Simulation summary

DFT-PBE predicts that GaAlP2 (Ima2) has a density of 3.157 g/cm3, a mean nearest-neighbour distance of 2.382 angstrom, a lattice parameter along the a axis of 7.786 angstrom, a length of lattice vector b of 7.785 angstrom and a c lattice constant of 11.01 angstrom.
DFT-PBE predicts that ScLuO3 (P-3m1) has a density of 7.425 g/cm3, a mean nearest-neighbour distance of 2.171 angstrom, a lattice parameter along the a axis of 3.486 angstrom, a c lattice constant of 11.38 angstrom and an average Sc-site bond length (7 nearest neighbors) of 2.256 angstrom.
PBE+D3(BJ) predicts that MoSTe (R3m) has a density of 7.027 g/cm3, a mean nearest-neighbour distance of 2.515 angstrom, a lattice parameter along the a axis of 3.324 angstrom, a c lattice constant of 18.94 angstrom and an average Mo-site bond length (6 nearest neighbors) of 2.565 angstrom.
PBE+D3(BJ) gives AgInI4 (P-3m1) a density of 6.066 g/cm3, a mean nearest-neighbour distance of 3.013 angstrom, a lattice parameter along the a axis of 4.227 angstrom and an average Ag-site bond length (6 nearest neighbors) of 2.953 angstrom.
DFT-PBEsol predicts that Hf2Mo3N5 (I4/mmm) has a density of 11.25 g/cm3, a mean nearest-neighbour distance of 2.133 angstrom, a lattice parameter along the a axis of 3.086 angstrom, a c lattice constant of 22.15 angstrom and an average Mo-site bond length (6 nearest neighbors) of 2.209 angstrom.
DFT (r2SCAN) gives Ta2Ag (Cmmm) a density of 14.75 g/cm3, a mean nearest-neighbour distance of 2.773 angstrom, a lattice parameter along the a axis of 4.400 angstrom, a length of lattice vector b of 10.66 angstrom, a c lattice constant of 4.510 angstrom and an average Ta-site bond length (first coordination sphere) of 2.968 angstrom.
In the lab, Cd3P2 (Pn-3m) shows a = 6.06 Å (diffraction). In the lab, Cd3P2 (tetragonal Zn3P2 type, P42/nmc) shows a density of 5.6 g/cm³ (X-ray). DFT (r2SCAN) gives Cd3P2 (tricadmium diphosphide) (Pn-3m) a density of 5.574 g/cm3, a mean nearest-neighbour distance of 2.683 angstrom, a lattice parameter along the a axis of 6.196 angstrom and an average Cd-site bond length (4 nearest neighbors) of 2.683 angstrom.
DFT-PBE predicts that MgCd2 (Fd-3m) has a density of 6.025 g/cm3, a mean nearest-neighbour distance of 3.062 angstrom, a lattice parameter along the a axis of 8.190 angstrom and an average Cd-site bond length (6 nearest neighbors) of 2.896 angstrom.
DFT-PBE gives Ga4P3Bi (Amm2) a density of 5.093 g/cm3, a mean nearest-neighbour distance of 2.433 angstrom, a lattice parameter along the a axis of 4.038 angstrom, a length of lattice vector b of 8.140 angstrom, a c lattice constant of 11.52 angstrom and an average Bi-site bond length (4 nearest neighbors) of 2.642 angstrom.
When Au2S3 (amorphous) is measured, the density is 8.75 g/cm³. DFT (r2SCAN) gives Au2S3 (gold trisulfide) (Fdd2) a density of 7.795 g/cm3, a mean nearest-neighbour distance of 2.353 angstrom, a lattice parameter along the a axis of 11.60 angstrom, a length of lattice vector b of 14.35 angstrom, a c lattice constant of 5.018 angstrom and an average S-site bond length (first coordination sphere) of 2.383 angstrom.
DFT-PBE gives stannite CuZn2GaSe4 a density of 5.198 g/cm3, a mean nearest-neighbour distance of 2.454 angstrom, a lattice parameter along the a axis of 5.712 angstrom, a c lattice constant of 11.36 angstrom and an average Ga-site bond length (4 nearest neighbors) of 2.464 angstrom.
In the lab, CeO2 (Fm-3m) shows a density of 7.3 g/cm³ (approximate). DFT-PBEsol gives CeO2 (ceric oxide) (I41/amd) a density of 5.392 g/cm3 and a c lattice constant of 11.66 angstrom.
Experiment gives NaYSe2 (R-3m) a = 4.118, c = 20.82 Å (α-NaFeO2 type, hexagonal axes). DFT-PBE gives NaYSe2 (R-3m) a density of 4.302 g/cm3, a mean nearest-neighbour distance of 2.924 angstrom, a lattice parameter along the a axis of 4.143 angstrom, a c lattice constant of 21.01 angstrom and an average Se-site bond length (6 nearest neighbors) of 2.967 angstrom.
DFT-PBEsol gives NaHg3 (Pm-3m) a density of 11.15 g/cm3, a mean nearest-neighbour distance of 3.204 angstrom, a lattice parameter along the a axis of 4.531 angstrom and an average Hg-site bond length (12 nearest neighbors) of 3.204 angstrom.
Experimentally, ZnTe (F-43m) has a density of 5.7 g/cm³ (300 K). DFT-PBEsol gives rock-salt ZnTe (Fm-3m) a density of 7.059 g/cm3, a mean nearest-neighbour distance of 2.831 angstrom, a lattice parameter along the a axis of 5.663 angstrom and an average Zn-site bond length (6 nearest neighbors) of 2.831 angstrom.
rev-vdW-DF2 predicts that Pb6C5Ge (P3m1) has a density of 9.082 g/cm3, a mean nearest-neighbour distance of 2.346 angstrom, a lattice parameter along the a axis of 3.844 angstrom, a c lattice constant of 19.66 angstrom and an average Pb-site bond length (first coordination sphere) of 2.334 angstrom.
DFT-PBEsol gives MgZnO2 (P-4m2) (under an applied pressure of 15 GPa) a density of 4.986 g/cm3, a mean nearest-neighbour distance of 1.930 angstrom, a shortest O–X distance (X in the first shell) of 1.927 angstrom, a largest O–ligand distance in the first coordination shell of 1.938 angstrom and a volume change of -14.49 %.
In the lab, unstrained Cs2TeCl6 (Fm-3m) shows a density of 3.5 g/cm³. DFT-PBE predicts that vacancy-ordered double perovskite cesium hexachlorotellurate(IV) (ε_[110] = -2.4%, uniaxial) has a density of 3.263 g/cm3, a mean nearest-neighbour distance of 2.821 angstrom, a shortest Te–X distance (X in the first shell) of 2.563 angstrom, a largest Te–ligand distance in the first coordination shell of 2.569 angstrom and a mean strain normal to the load axis of 0.649 %.
DFT-PBEsol gives Cd6S4TeSe (R3) a density of 5.262 g/cm3, a mean nearest-neighbour distance of 2.550 angstrom, a lattice parameter along the a axis of 7.308 angstrom, a c lattice constant of 20.66 angstrom and an average Cd-site bond length (4 nearest neighbors) of 2.588 angstrom.
DFT-PBEsol predicts that GaBiAl2O6 (Pm) has a density of 6.303 g/cm3, a mean nearest-neighbour distance of 1.889 angstrom, a lattice parameter along the a axis of 5.840 angstrom, a length of lattice vector b of 3.139 angstrom, a c lattice constant of 12.55 angstrom and a conventional unit cell angle β of 101.0 deg.
Experiment gives CsGeI3 (R3m) a = 8.358, c = 10.61 Å (293 K, diffraction). DFT-PBEsol predicts that rhombohedral cesium triiodogermanate has a density of 4.875 g/cm3, a mean nearest-neighbour distance of 3.091 angstrom, a lattice parameter along the a axis of 8.248 angstrom, a c lattice constant of 10.17 angstrom and an average I-site bond length (2 nearest neighbors) of 2.926 angstrom.
As measured, SnO2 (Pbcn) has a = 4.714, b = 5.727, c = 5.214 Å (powder, X-ray diffraction, on the paper's own axes). As measured, SnO2 (phase not stated) has a density of 6950 kg/m³ (tetragonal). DFT-PBEsol predicts that α-PbO2-type tin(IV) oxide (Pbcn) has a density of 6.989 g/cm3, a mean nearest-neighbour distance of 2.042 angstrom, a lattice parameter along the a axis of 4.743 angstrom, a length of lattice vector b of 5.753 angstrom, a c lattice constant of 5.250 angstrom and an average Sn-site bond length (7 nearest neighbors) of 2.243 angstrom.
Experimentally, MnFe2O4 (Fd-3m) has a density of 4.99 g/cm³ (polycrystal, X-ray density) and a = 8.499 Å (jacobsite, spinel, 298 K, X-ray diffraction). DFT (r2SCAN) predicts that spinel manganous ferrite (Fd-3m) has a density of 5.069 g/cm3, a mean nearest-neighbour distance of 1.985 angstrom, a lattice parameter along the a axis of 8.455 angstrom and an average Fe-site bond length (6 nearest neighbors) of 2.040 angstrom.
DFT-PBEsol predicts that Al2PAs (Pm) has a density of 3.071 g/cm3, a mean nearest-neighbour distance of 2.396 angstrom, a lattice parameter along the a axis of 6.821 angstrom, a length of lattice vector b of 3.940 angstrom, a c lattice constant of 9.649 angstrom and a conventional unit cell angle β of 90.02 deg.
DFT-PBE predicts that NiCd2ZnSe4 (Pm) has a density of 5.388 g/cm3, a mean nearest-neighbour distance of 2.483 angstrom, a lattice parameter along the a axis of 6.823 angstrom, a length of lattice vector b of 4.152 angstrom, a c lattice constant of 7.231 angstrom and a conventional unit cell angle β of 90.37 deg.
DFT-PBE predicts that GeSb (germanium antimonide) (F-43m) has a density of 4.823 g/cm3, a mean nearest-neighbour distance of 2.791 angstrom, a lattice parameter along the a axis of 6.445 angstrom and a d_min(Ge–any atom) of 2.791 angstrom.
DFT-PBEsol predicts that TaNbC2 (Pmm2) has a density of 10.90 g/cm3, a mean nearest-neighbour distance of 2.253 angstrom, a lattice parameter along the a axis of 2.857 angstrom, a length of lattice vector b of 3.027 angstrom, a c lattice constant of 5.244 angstrom and an average C-site bond length (6 nearest neighbors) of 2.258 angstrom.
Measurements on W (Im-3m) find a density of 19.3 g/cm³ (bulk) and a = 3.16 Å (bcc, 298 K). DFT-PBE gives body-centered cubic wolfram a density of 18.92 g/cm3, a mean nearest-neighbour distance of 2.757 angstrom, a lattice parameter along the a axis of 3.184 angstrom and an average W-site bond length (8 nearest neighbors) of 2.757 angstrom.
r2SCAN+D3(BJ) predicts that GaB5N5P (P3m1) has a density of 3.357 g/cm3, a mean nearest-neighbour distance of 1.623 angstrom, a lattice parameter along the a axis of 2.603 angstrom, a c lattice constant of 18.95 angstrom and an average Ga-site bond length (3 nearest neighbors) of 1.890 angstrom.
DFT-PBE predicts that Al4C2Sn (R3m) has a density of 3.768 g/cm3, a mean nearest-neighbour distance of 2.163 angstrom, a lattice parameter along the a axis of 3.267 angstrom, a c lattice constant of 35.84 angstrom and an average Sn-site bond length (first coordination sphere) of 2.774 angstrom.
DFT-PBE predicts that La3YO6 (R-3) has a density of 5.658 g/cm3, a mean nearest-neighbour distance of 2.320 angstrom, a lattice parameter along the a axis of 10.16 angstrom, a c lattice constant of 11.84 angstrom and an average Y-site bond length (6 nearest neighbors) of 2.295 angstrom.
DFT (r2SCAN) predicts that ZrTaSi2 (Pmc21) has a density of 8.350 g/cm3, a mean nearest-neighbour distance of 2.535 angstrom, a lattice parameter along the a axis of 3.785 angstrom, a length of lattice vector b of 10.28 angstrom, a c lattice constant of 6.714 angstrom and an average Ta-site bond length (7 nearest neighbors) of 2.673 angstrom.